Simulation summary

compound; symmetry; case; lab value; theory; remark; result
gallium tantalate; C2/m; -; -; LDA; doubtful: it includes the strain energy of another functional's geometry; formation energy -2.85 eV/atom
ZnCuYMg; F-43m; -; -; HSE; -; lowest optical phonon at the zone centre (negative if imaginary) 95.84 cm⁻¹
MgSbS; Pmn21; -; -; MACE-MPA-0 (machine-learned potential); -; formation energy -0.60 eV/atom
ZrRuFeSn; F-43m; +1.6% uniaxial strain along [110]; -; LDA; -; volume 15.4 Å³/atom
Na2MgSiSe4; I-42m; -; -; GGA-PBEsol; without LO-TO splitting; highest zone-center phonon 409 cm-1
sodium alanate; Cmcm; -; -; r2SCAN+D3(BJ)-ATM; -; static dielectric constant 6.1
AlPdRh₂; P4/mmm; using the Rh₂CuAl cell parameters; -; PBEsol+SOC; -; density of states within about 0.2 eV of the Fermi level 0.876 states/eV per atom
AuAg3; I4/mmm; -; -; MACE-MPA-0 (machine-learned potential); -; lowest optical phonon at the zone centre (negative if imaginary) 83.54 cm⁻¹
Bi₃Ca₄K₄As; I4mm; -; -; AM05; doubtful: it includes the strain energy of another functional's geometry; energy of mixing from KCaAs and KCaBi in the P4/nmm structure 6.473 meV/atom
SnIn₇Au₂; P1; -; -; PET-OMat-S (machine-learned potential); -; "transverse speed of sound in a polycrystal 1.018 km/s; elastic Debye temperature 116.0 K"
SnZnCa; F-43m; -; -; GGA-PBEsol; -; "Drude plasma energy (mean over directions) 2.285 eV; resistivity times mean free path, ρλ (mean over directions) 55.71 10⁻¹⁶ Ω m²; Poisson's ratio (Hill average) 0.226; longitudinal speed of sound in a polycrystal 4.283 km/s; transverse speed of sound in a polycrystal 2.549 km/s; elastic Debye temperature 291.6 K"
Ti4Pt4SnSi3; P-43m; -; -; HSE; doubtful: it includes the strain energy of another functional's geometry; energy of mixing from TiPtSn and TiPtSi in the F-43m structure 23.47 meV/atom
Pd; Fm-3m; +2.4% uniaxial strain along [110]; -; GGA-PBEsol; -; "electron-phonon coupling constant λ 0.347; electrons' mean free path at 300 K 7.484 nm"
SnSiO4; I-4; at 10 GPa; -; HSE; -; calculated band gap 4.69 eV
Ruddlesden-Popper Ba2SnO4; I4/mmm; +1% uniaxial strain along [110]; unstrained Ba2SnO4 (I4/mmm): volume = 16.17 Å³/atom (diffraction); rigid-ion Morse (force field); -; volume 16.5 Å³/atom
ZnRh₂Nb; Fm-3m; -; -; HSEsol+SOC; -; calculated band gap 0.00 eV
Fe7Mn; Im-3m; -; -; HSE; without LO-TO splitting; highest zone-center phonon 295 cm-1
LiNaCs₂TeSe; I2₁2₁2₁; -; -; GGA-PBEsol; -; "hole mass (harmonic mean over directions) 0.891 m_e; shear modulus (Hill average) 8.79 GPa; Young's modulus (Hill average) 22.65 GPa; highest zone-centre vibration of the computed cell 271.0 cm⁻¹; energy of mixing from Cs2NaLiTe2 and Cs2NaLiSe2 in the P-4m2 structure 10.55 meV/atom; Poisson's ratio (Hill average) 0.288"
Ga₅InBP₇; R3m; -; -; GGA-PBEsol; -; "elastic constant C44 45.66 GPa; Poisson's ratio (Hill average) 0.260; Vickers hardness (empirical estimate) 7.444 GPa; longitudinal speed of sound in a polycrystal 6.027 km/s; transverse speed of sound in a polycrystal 3.433 km/s; elastic Debye temperature 421.4 K"
Rh2In3; P-3m1; at 16 GPa; -; PBEsol+DMFT; -; calculated band gap 0.00 eV
full-Heusler TiFe2Ge; Fm-3m; on the lattice of TiFe2Si; -; LDA; doubtful: the gap is so narrow that the bands may be crossed or inverted; calculated band gap 0.06 eV
AuRbS; Cmcm; -; volume = 29.63 Å³/atom (diffraction); LDA; -; volume 27.2 Å³/atom
B4CO4; I-4; -; -; r²SCAN; without LO-TO splitting; highest zone-center phonon 1172 cm-1
delafossite PdCoO2; R-3m; +1.6% biaxial strain in the (10-10) plane; -; OFR2; -; "density of states within about 0.2 eV of the Fermi level 0.173 states/eV per atom; mean Fermi velocity 4.977 10⁵ m/s"
Ga₄InP₃As₂; Imm2; using the InAl₄P₃As₂ cell parameters; -; HSE; -; "mean distance to the nearest neighbour 2.400 Å; mean distance from the Ga site to its 4 nearest neighbours 2.419 Å"
AuInTeSe; P1; -; -; HSE; doubtful: it includes the strain energy of another functional's geometry; energy of mixing from AuInTe2 and AuInSe2 in the P1 structure 12.75 meV/atom
In₄NSb₃; Amm2; -; -; GGA-PBEsol; without LO-TO splitting; highest zone-center phonon 438 cm-1
In₂Ge₂Ga₂Te₅Se; Amm2; -; -; GGA-PBEsol; -; calculated band gap 0.00 eV
BiLiSr; I4₁md; -; -; PET-OMat-S (machine-learned potential); -; formation energy -0.72 eV/atom
Sn₂Ag; I4/mcm; -; -; GGA-PBEsol; without LO-TO splitting; highest zone-center phonon 165 cm-1
Co5Al4Sn; P4/mmm; -; -; LDA; -; density of states within about 0.2 eV of the Fermi level 0.530 states/eV per atom
PdMoSe₄; P2₁/c; -; -; GGA-PBEsol; doubtful: the cell and its end members may not have kept one structure; energy of mixing from PdSe2 and MoSe2 in the Pbca structure -93.36 meV/atom